Simulation summary

ZrTi2Se6 [R-3], +3% biaxial strain in the (0001) plane by r2SCAN+D3(BJ) -> volume 24.1 Å³/atom
ordered Sn₁.₅Si₁.₅N₄ [R3̄m] by HISS+SOC -> volume 10.3 Å³/atom
Sr₃GeO₅ [P4̄3m], at 20 GPa by PET-OMat-S (machine-learned potential) -> volume 14.4 Å³/atom
In2GaP3 [P3m1], -1.5% biaxial strain in the (0001) plane by vdW-DF2 -> volume 25.9 Å³/atom
HfS₂ [R3̄m] by PET-OMat-S+D3(BJ) (machine-learned potential) -> volume 22.0 Å³/atom
ordered SnS₀.₄Se₀.₂Te₀.₄ [C2/m] by r2SCAN+rVV10 -> volume 27.5 Å³/atom
lithium niobite (NbLiO₂), -2% uniaxial strain along [11-20] by r2SCAN+D3(BJ)-ATM -> volume 9.3 Å³/atom; vs experimental value: unstrained NbLiO2 (P63/mmc): volume = 9.66 Å³/atom (diffraction)
HfBa₆O₈ [Fm3̄m] by HSE06 hybrid DFT -> volume 20.6 Å³/atom
V8N [Fm-3m] by MACE-MPA-0 (machine-learned potential) -> volume 12.7 Å³/atom
Pb2SnSSe2 [Imm2] by PET-OMat-S (machine-learned potential) -> volume 28.4 Å³/atom
LaCoP [I41md] by r2SCAN+rVV10 (remark: doubtful: a missing or small moment may come from starting with too little spin, or none) -> volume 18.6 Å³/atom
InAl3Ga3P4Sb3 [Cm] by PET-OMat-S+D3(BJ) (machine-learned potential) -> volume 24.2 Å³/atom
Ga₂CuLiO₄ [P6̄m2] by mBEEF -> volume 10.9 Å³/atom
SnAuBa [P6₃/mmc], -0.75% biaxial strain in the (11-20) plane by r2SCAN+SOC -> volume 31.7 Å³/atom
cubic Na₃Sb, +2.25% biaxial strain in the (001) plane by r2SCAN meta-GGA -> volume 26.2 Å³/atom; vs experimental value: unstrained Na3Sb (P63/mmc): volume = 29.48 Å³/atom (diffraction)
B₄PAs₂Sb [Pmm2] by DFT-LDA -> volume 13.8 Å³/atom
MgAs₂O₆ [C2/m] by r2SCAN meta-GGA -> volume 12.3 Å³/atom
AgScSrTe₃ [Cmcm] by MS0 -> volume 29.3 Å³/atom
Ca3LaFe4C4 [I4mm], -1.5% biaxial strain in the (100) plane by r2SCAN+SOC -> volume 15.9 Å³/atom
HPbSeCl [C2/m] by r2SCAN+rVV10 -> volume 24.3 Å³/atom
Sn₂Si₈GeC [Cm] by DFT (PBEsol) -> volume 20.5 Å³/atom
ordered Cd₀.₅Hg₀.₅InF₅ [P1̄] by SevenNet-0 (machine-learned potential) -> volume 16.9 Å³/atom
SrO2 [C2/c], at 7.5 GPa by PET-OMAD-S (machine-learned potential) -> volume 12.7 Å³/atom; vs experimental value: SrO2 (I4/mmm) at ambient pressure: volume = 13.76 Å³/atom (diffraction)
Au₃RbSi [R3m], +0.5% biaxial strain in the (11-20) plane by DFT (PBEsol) -> volume 22.8 Å³/atom